DFT results

Task: estimate the mBEEF result for a sheet of Hf4ZrS5Se5 (space group Cm) (1 layer).
Answer: calculated smallest direct gap 1.202 eV

Q: What does r²SCAN+rVV10 give for aluminum-site cobalt in Y₃AlO₆ (space group Cmc2₁, No. 36) (substitution level 1/4)?
A: The total magnetic moment per cell is 4 μ_B and the largest atomic spin magnetic moment is 2.716 μ_B.

Q: What does HSE06 give for the (311) surface of TaW (space group Fd-3m) (3.9 Å film)?
A: The calculated bandgap is 0.00 eV.

Task: estimate the HISS result for the (100) surface of Cd3Zn2S3Se2 (space group Imm2) (4.0 Å film).
Answer: ionization potential (IP) 6.54 eV

Q: What does HSE06 give for the (010) surface of GeO2 (space group Cc) (8.9 Å film) (remark: doubtful: the cells may differ in a second way, such as a distortion that only some of them made, so their differences needn't come from the stated change)?
A: The calculated bandgap is 4.99 eV.
In the lab, bulk GeO2 (rutile, P42/mnm) shows a band gap of 4.68 eV (10 K, optical absorption).

Q: What does r2SCAN give for a neutral vacant indium site (12-fold site) in ScAuIn₅ (space group P4/mmm, No. 123) (supercell of 28 atoms)?
A: The mean radial shift ⟨Δr⟩ of the defect's first neighbours (negative if inward) is -0.116 Å and the maximum change in position of a host atom is 0.286 Å.

Q: What does r²SCAN+rVV10 give for silicon-site lithium in ZrNi₂Si₂ (space group I4/mmm, No. 139) (substitution level 1/10)?
A: The density of states N(E) averaged over approximately E_F ± 0.4 eV is 0.613 states/eV per atom.

Task: estimate the r2SCAN result for a neutral chlorine antisite on the bromine site in Cs₂OsCl₄Br₂ (space group I4/mmm, No. 139) (36-atom cell, chemical potentials of the pure elements) (remark: doubtful: the cells may differ in a second way, such as a distortion that only some of them made, so their differences needn't come from the stated change).
Answer: E_form -0.36 eV

Q: What does r2SCAN give for lithium-site sodium in layered LiRhO₂ (substitution level 1/13)?
A: The calculated largest spacing between adjacent energy levels near the Fermi level is 1.827 eV and the calculated energy separation between the highest filled and lowest empty states is 1.827 eV.

Q: What does HSE06 give for the (010) surface of MgCdZnTe3 (space group Imm2) (8.9 Å film)?
A: The calculated bandgap is 2.63 eV.

Task: estimate the PBEsol result for the FeSb₂(010) surface (space group Pnnm, No. 58) (16.1-Å-thick slab) (remark: doubtful).
Answer: near-E_F spin polarization -18.57 %

Q: What does r2SCAN give for indium-site zinc (site 1 of 3) in CoIn₆ (space group P4/mmm, No. 123) (substitution level 1/24)?
A: The lattice parameter along the a axis is 4.457 Å, the c-axis length is 8.006 Å, the average distance from the dopant site to its 12 nearest neighbors is 3.219 Å and the change in average atomic volume is -1.647 %.